DFT results

formula; space group; method; volume [Å³/atom]; expt.
cesium rhodium oxide (Cs3Rh2O4); #63; DFT (r2SCAN); 21.4; -
lithium samarium thulium telluride (Li4SmTm3Te8); #166; r2SCAN+rVV10; 28.1; -
MgMn4Ta4Nb4O24; #1; r2SCAN+U; 11.9; -
Ba-Rh-Pt-Sn compound Ba2RhPtSn4; #38; DFT (r2SCAN); 27.2; -
C16H8F3NS3; P-1; r2SCAN+rVV10; 11.3; -
uranium iron germanide (UFe2Ge2); #139; DFT (r2SCAN); 17.0; -
zinc pyrophosphate (Zn2P2O7); #2; DFT (r2SCAN); 11.1; Zn2P2O7 (C2/c): volume 11.02 Å³/atom (350 K, diffraction)
KBaPb4; F-43m; DFT (r2SCAN); 35.4; -